First-principles data

r2SCAN meta-GGA predicts that Pt$_3$Fe$_2$Ni [Pmm2] has a calculated band gap of 0.0 eV. PW91 predicts that TaNbMo$_3$ [Cm] (+2% uniaxial strain parallel to [010]) has a calculated band gap of 0.0 eV. HSE06@PBE gives GaAl$_2$As$_3$ [Cm] a calculated band gap of 2.1 eV. DFT-LDA gives Li$_2$Nb$_3$S$_6$Te [Amm2] a calculated band gap of 0.0 eV. GGA-PBEsol gives Fe$_3$Ni$_2$ [C2/m] a calculated band gap of 0.0 eV. DFT-LDA predicts that zirconium(IV) sulfide (ZrS$_2$) [P4$_2$/nmc] has a calculated band gap of 0.7 eV. Measurements on ZrS2 (P-3m1) find a band gap of 1.78 eV (single crystal, optical absorption). GFN1-xTB (tight binding) predicts that SnZr$_3$SSe$_7$ [P3m1] (remark: doubtful: it relaxed to a cell whose proportions differ from the given one's by over 8%) has a calculated band gap of 0.1 eV. GGA-PBEsol gives Li$_2$TaNbO$_6$ [R$\bar{3}$] (-1% uniaxial strain parallel to [11$\bar{2}$0]) a calculated band gap of 2.8 eV. r2SCAN meta-GGA gives ThCu$_2$Sn$_2$ [P4/nmm] a calculated band gap of 0.0 eV. PBE0 predicts that Pb$_3$S$_2$Te [I4/mmm] has a calculated band gap of 0.7 eV. GGA-PBEsol predicts that Pb$_2$BiNbO$_6$ [Pmm2] (at a pressure of 6 GPa) has a calculated band gap of 0.8 eV. PBE0@PBE predicts that Al$_4$Te$_2$SeS [P3m1] (ε$_{biax}$ = +1.6% in the (0001) plane) has a calculated band gap of 2.1 eV. GGA-PBEsol gives CSi$_3$ [P3m1] (+1% uniaxial strain parallel to [0001]) a calculated band gap of 0.0 eV. r2SCAN meta-GGA predicts that Hf$_2$ZrSiO$_8$ [Pmm2] (same cell size and shape as Hf$_2$ZrTiO$_8$) has a calculated band gap of 1.9 eV. HSE06@PBE gives SnZrO$_3$ [Pm$\bar{3}$m] a calculated band gap of 2.7 eV. GGA-PBE predicts that Ga$_6$AlAs$_6$Sb [Cm] has a calculated band gap of 0.4 eV. r2SCAN meta-GGA predicts that In$_3$GaAlP$_5$ [Imm2] (shear strain of +5.4% between the [100] and [010] directions) has a calculated band gap of 1.4 eV. r2SCAN meta-GGA gives In8P5As3 [Pm] a calculated band gap of 0.5 eV. HSE06 hybrid DFT gives Sc$_2$GaAlO$_6$ [P$\bar{6}$m2] (ε$_{biax}$ = -1.2% in the (0001) plane) a calculated band gap of 5.1 eV. PBE+SOC predicts that ordered CdSe$_{0.5}$Te$_{0.5}$ [P3m1] ((11$\bar{2}$0) plane strained biaxially by -1.5%, remaining dimensions unchanged) (remark: doubtful: the gap is so narrow that the bands may be crossed or inverted) has a calculated band gap of 0.1 eV. MS2 predicts that Te [Pm-3m] (-0.75% biaxial strain in the (110) plane) has a calculated band gap of 0.0 eV. When unstrained Te (phase not stated) is measured, the band gap is 0.34 eV (4.2 K). r2SCAN0 gives CdZnGeO$_4$ [Imma] (ε$_{biax}$ = +0.5% in the (010) plane) a calculated band gap of 3.6 eV. WC gives alpha-tin [Fd$\bar{3}$m] (at a pressure of 3 GPa) a calculated band gap of 0.0 eV. In experiments on Sn (α (gray tin), Fd-3m) at ambient pressure, the band gap is 0.0 eV (zero-gap). GGA-PBE predicts that SrZrPd$_2$Bi$_2$ [R3m] (remark: doubtful: the gap is so narrow that the bands may be crossed or inverted) has a calculated band gap of 0.1 eV. PBEsol+D3(BJ) predicts that Mg$_3$CTe [Pm$\bar{3}$m] (ε$_{biax}$ = +2.4% in the (001) plane) has a calculated band gap of 0.7 eV. PBE+rVV10L predicts that CoFe [R$\bar{3}$m] has a calculated band gap of 0.0 eV. When CoFe (phase not stated) is measured, the band gap is 0 eV (metallic, no gap). LAK gives ordered Ta$_{0.5}$Nb$_{0.5}$C [P$\bar{6}$] ((0001) plane strained biaxially by -2.4%, remaining dimensions unchanged) a calculated band gap of 0.0 eV. PBE+D3(BJ) gives ordered Hf$_{0.5}$Ti$_{0.5}$S$_2$ [P2/m] (shear strain of +1.5% between the [010] and [001] directions) (remark: doubtful: the gap is so narrow that the bands may be crossed or inverted) a calculated band gap of 0.1 eV. GGA-PBE predicts that Zr$_3$Mo$_3$C$_4$Si$_2$ [P$\bar{3}$m1] has a calculated band gap of 0.0 eV. HSE06@PBE gives RbAlSiO$_4$ [P6$_3$] a calculated band gap of 6.2 eV. HSE06@PBE gives Al3GaP4 [P-43m] a calculated band gap of 2.3 eV. RPBE predicts that Pt$_2$MnGa [Fm$\bar{3}$m] has a calculated band gap of 0.0 eV.